Calculated properties

| Crystal | Symmetry | Case | measured | Functional | Remark | Calculated optical gap [eV] |
|---|---|---|---|---|---|---|
| Mo₃O₈Zn₂ | P6₃mc | at the r2SCAN+U geometry | band gap = 1.9 eV | r²SCAN+U with independent particles and HSE06's gap, where absorption reaches 1 per μm | - | 2.92 |
| CdSe₄SnTl₂ | I4̄2m | cell and ions relaxed in r2SCAN+rVV10 | band gap = 1.39 eV (optical) | G0W0 and the Wannier-Mott model, for the lowest exciton, which may be dark or indirect | with the binding by the Wannier–Mott model | 1.52 |
| SrHfO₃ (strontium hafnium oxide) | Pnma | at the r²SCAN equilibrium geometry | SrHfO3 (Pnma): band gap = 6.1 eV (film, spectroscopic ellipsometry) | r²SCAN with independent particles and HSE06's gap, where absorption reaches 1 per μm | - | 5.95 |
| monoclinic hafnium(IV) oxide | P2₁/c | at the r²SCAN equilibrium geometry | band gap = 5.7 eV (monoclinic) | r²SCAN with independent particles and HSE06's gap, where absorption reaches 1 per μm | by direct transitions alone, 0.09 eV above the indirect gap | 5.78 |
| 1T-PtS2 | P-3m1 | on the r2SCAN+rVV10 structure | band gap = 0.95 eV (layer-type structure) | r²SCAN+rVV10 with independent particles and HSE06's gap, where absorption reaches 1 per μm | by direct transitions alone, 0.40 eV above the indirect gap | 1.62 |
| NaH₃Se₂O₆ (sodium trihydrogen selenite) | P2₁/c | at the r²SCAN equilibrium geometry | optical gap = 4.95 eV (α, single crystal, 293 K, optical absorption edge) | r²SCAN with independent particles and HSE06's gap, where absorption reaches 1 per μm | by direct transitions alone, 0.16 eV above the indirect gap | 5.96 |
| zinc-blende aluminium antimonide | - | cell and ions relaxed in r2SCAN+rVV10 | band gap = 1.6 eV | r²SCAN+rVV10 with independent particles and G0W0's gap, where absorption reaches 1 per μm | by direct transitions alone, 0.58 eV above the indirect gap | 2.57 |
| n = 2 Ruddlesden–Popper O₇Sr₃Ti₂ | - | at the r²SCAN equilibrium geometry | band gap = 3.2 eV (layered perovskite) | r²SCAN with independent particles and HSE06's gap, where absorption reaches 1 per μm | by direct transitions alone, 0.36 eV above the indirect gap | 3.80 |
| PbBiO2Cl | Cmcm | on the r2SCAN structure | optical gap = 2.45 eV (at an unstated temperature, by diffuse reflectance, on a powder) | r²SCAN with independent particles and HSE06's gap, where absorption reaches 1 per μm | - | 3.21 |
| P-phase sodium metaniobate | Pbcm | at the r²SCAN equilibrium geometry | band gap = 3.78 eV (295 K, spectroscopic ellipsometry) | r²SCAN with independent particles and HSE06's gap, where absorption reaches 1 per μm | - | 4.26 |
| Ba₂HgS₅ | Pnma | cell and ions relaxed in r2SCAN+rVV10 | - | r²SCAN+rVV10 with independent particles and HSE06's gap, where absorption reaches 1 per μm | - | 2.83 |
| wurtzite AlN | P63mc | on the r2SCAN structure | band gap = 5.9 eV (wurtzite, 300 K) | r²SCAN with independent particles and G0W0's gap, where absorption reaches 1 per μm | - | 6.42 |